Computed values

Formula, Space group, Case, Method, Remark, net magnetic moment μ [μ_B/atom], experiment
rhombohedral CrZrN₂, No. 166, -, LDA, -, 0.50, -
trigonal SnCoN₂, No. 156, -, BLYP, -, 0.50, -
monoclinic PdIrMn₂, No. 12, +2% (001) biaxial strain, TPSS, -, 0.00, -
orthorhombic LiSbCr₄O₈, No. 44, -, PW91, -, 0.00, -
orthorhombic Ni₅Co₄Fe₂Mn, No. 47, -, AM05, -, 1.37, -
orthorhombic NiCoF₄, No. 65, +1.2% (001) biaxial strain, PBE, -, 0.17, -
cubic VMg₄N₄, No. 215, -, HSE06, -, 0.11, -
CoFeO₄, -, free-standing 2D crystal, PBEsol, -, 0.50, -
NaLi3Fe4O8, P-1, -, PBE+U, -, 0.00, -
rhombohedral NiPt₂CoSi₂, No. 166, -, PBE, -, 0.30, -
cubic VPbO₃, No. 221, -, PBEsol, -, 0.07, -
hexagonal NiCo₄Y, No. 187, "[112̄0], [0001] shear strain component = +2.25%", PBE, -, 0.98, -
Cu3InAlO6, R3m, -, RPBE, -, 0.22, -
hexagonal FeSr₃N₃, No. 176, cell parameters taken from Ba₃FeN₃, PBEsol, -, 0.00, -
trigonal VMnPSb, No. 156, under 2 GPa pressure, PBEsol, -, 0.44, -
NiFe, Pm-3m, -, LDA, -, 1.71, "Fe0.5Ni0.5 (alloy, Fm-3m): saturation moment per atom 1.69 μB (experimental value quoted from Swartzendruber et al.)"
monoclinic CrMoAs₄, No. 3, -, LDA, -, 0.00, -
spinel MnSc₂S₄, -, -, PBE, -, 0.71, -
Bi2RuFeO6, R3, -, r2SCAN, not the ground state, 0.49, -
Fe2Ni, P-3m1, -, rSCAN, -, 2.11, -
ZrMnSn2, Pmm2, spins ferromagnetic, PBEsol, -, 0.70, -
VNbO4, Cmmm, -1.5% uniaxial strain along [100], PBEsol, -, 0.30, -
orthorhombic NiCoSrBaO₅, No. 47, under 8 GPa pressure, PBE, -, 0.46, -
MnCo3PbSn3, R3, -, LDA, -, 0.31, -